Computed values

crystal	space group	case	theory	remark	result	expt.
HgCu	P-6m2	-	DFT (PBEsol)	-	calculated band gap 0.0 eV	-
In2Al3As3Sb2	R3m, rhombohedral	-	PET-OMat-S (machine-learned potential)	-	volume per atom 28 Å³/atom	-
Ti3Mn	Immm, orthorhombic	-	MACE-MPA-0 (machine-learned potential)	-	ΔHf -0.2 eV/atom	-
Pd5Ga	P-62m, hexagonal	-	DFT (r2SCAN)	-	volume per atom 15 Å³/atom	-
SiC	P42/mnm	-	GAM	without LO-TO splitting	top zone-centre optical mode 910 cm-1	SiC (3-layer polytype, F-43m): highest zone-centre phonon 795 cm⁻¹ (Raman)
CsH2As	C2, monoclinic	-	AFQMC	-	cohesive energy 2.431 eV/atom	-
CaPd2Au4	I4/mmm	-	DFT (PBEsol)	-	mean density of states in a window of roughly ±0.2 eV centred on EF 0.363 states/eV per atom; Hill-averaged shear modulus GH 40.55 GPa; Young's modulus (Voigt–Reuss–Hill average) 110.7 GPa; elastic constant C11 179.9 GPa; elastic constant C12 132.9 GPa; elastic constant C13 94.47 GPa	-
La2ScAlO6	R-3, rhombohedral	-	TPSSh	-	calculated band gap 5.5 eV	-
Ga5AlPAs5	P3m1	-	DFT (PBEsol)	-	ΔHf -0.3 eV/atom	-
LiScSe2	R-3m, rhombohedral	-	DFT (r2SCAN)	-	Tr(κL)/3 at room temperature 3.390 W/(m·K); basal-plane (⊥ c) lattice thermal conductivity at room temperature 4.358 W/(m·K); c-axis component of the lattice thermal conductivity tensor at room temperature 1.455 W/(m·K); directionally averaged lattice thermal conductivity at room temperature without isotope scattering 3.459 W/(m·K)	-
Mg3ZnO4	Cmmm, orthorhombic	-	DFT (r2SCAN)	-	a-axis lattice constant 5.959 Å; b 8.430 Å; unit-cell parameter c 2.985 Å; ρ 4.481 g/cm³; average nearest-neighbor distance 2.096 Å; shortest O–X distance (X in the first shell) 2.083 Å	-
Pb3WO6	C2/m, monoclinic	-	GW (G0W0 from PBE)	-	calculated band gap 2.4 eV	-
In3Sn2GeSb3	R3, rhombohedral	-	PBEsol+D3(BJ)	-	mean density of states in a window of roughly ±0.4 eV centred on EF 0.370 states/eV per atom; mixing enthalpy with respect to P3m1 InSnSb and P3m1 InGeSb 6.508 meV atom⁻¹	-
B4P2AsSb	P3m1, trigonal	-	GFN1-xTB (tight binding)	without LO-TO splitting	top zone-centre optical mode 778 cm-1	-
Ba2Bi3	Immm, orthorhombic	-	DFT (r2SCAN)	-	a-axis lattice constant 4.809 Å; b 7.981 Å; unit-cell parameter c 10.25 Å; ρ 7.607 g/cm³; average nearest-neighbor distance 3.450 Å; shortest Ba–X distance (X in the first shell) 3.685 Å	a = 4.819, b = 7.989, c = 9.982 Å (293 K, diffraction, on the paper's own axes)
MgYCuP2	Cm	-	DFT (PBEsol)	-	volume per atom 18 Å³/atom	-
Sr2CaSnTeSe3	Pm, monoclinic	-	DFT (r2SCAN)	-	ρ 4.740 g/cm³; average nearest-neighbor distance 3.055 Å; a-axis lattice constant 7.652 Å; b 4.409 Å; unit-cell parameter c 7.696 Å; lattice angle β of the conventional cell 109.5 °	-
ZrMoNiSi3	Amm2	-	MS-B86bl	-	volume per atom 15 Å³/atom	-
La3BiO6	R-3	-	DFT (r2SCAN)	-	a-axis lattice constant 10.25 Å; unit-cell parameter c 11.95 Å; ρ 6.609 g/cm³; average nearest-neighbor distance 2.376 Å; mean bond length at the Bi site for 6-fold coordination 2.386 Å	-
CaAg2Se2	P-3m1, trigonal	-	revTPSS	-	hole effective mass mh* harmonically averaged over directions 0.592 m_0	-
Ga4PAs2Sb	Pmm2, orthorhombic	-	hybrid DFT (HSE06)	doubtful	electron effective mass m* 0.07 m_0	-
Ca2Au2PSb	P3m1	-	DFT (r2SCAN)	-	calculated band gap 0.0 eV	-
Mg3BN3	P4/mmm, tetragonal	at 4 GPa	DFT (r2SCAN)	-	a-axis lattice constant 3.046 Å; unit-cell parameter c 7.775 Å; ρ 2.895 g/cm³; average nearest-neighbor distance 1.738 Å; shortest Mg–X distance (X in the first shell) 2.000 Å; longest Mg–neighbour distance in the first coordination sphere 2.223 Å	Mg3BN3 (hexagonal, Mg3BN3(I), low-pressure phase, P63/mmc): density 2.4 g/cm³ (calculated from lattice parameters)
Ba2SrLa3Ca6	I4mm, tetragonal	-	DFT (PBEsol)	-	isotropic aggregate VP 3.037 km s⁻¹; isotropic aggregate VS 1.731 km s⁻¹; θD^el 164.1 K	-
La2Cu3Ge	Pmm2, orthorhombic	-	PET-MAD-S 1.6 (machine-learned potential)	-	ΔHf -0.4 eV/atom	-
Zn2ScNO2	Cmc21, orthorhombic	on the lattice of Zn2GaNO2	hybrid DFT (HSE06)	-	lowest zone-center optical phonon frequency (negative if imaginary) 108.6 cm-1	-
FrScSe2	P63/mmc, hexagonal	-	hybrid DFT (HSE06)	-	incompressibility 41 GPa	-
Y4RuCo	I422, tetragonal	-	hybrid DFT (HSE06)	-	ΔHf -0.1 eV/atom	-
In3GaAl2P6	Pmm2, orthorhombic	-	DFT (PBEsol)	-	electron effective mass m* 0.14 m_0	-
KLaF4	P4/mmm, tetragonal	-	hybrid DFT (HSE06)	-	calculated band gap 9.0 eV	-
FeB-type MnB	Pnma	-2% biaxial strain in the (100) plane	hybrid DFT (HSE06)	-	calculated band gap 0.0 eV	unstrained MnB (Pnma): band gap 0 eV (a metal, no gap)
MgBe2Te3	Cc, monoclinic	-	DFT (r2SCAN)	-	ρ 4.520 g/cm³; average nearest-neighbor distance 2.506 Å; a-axis lattice constant 7.248 Å; b 12.66 Å; unit-cell parameter c 7.186 Å; lattice angle β of the conventional cell 108.6 °	-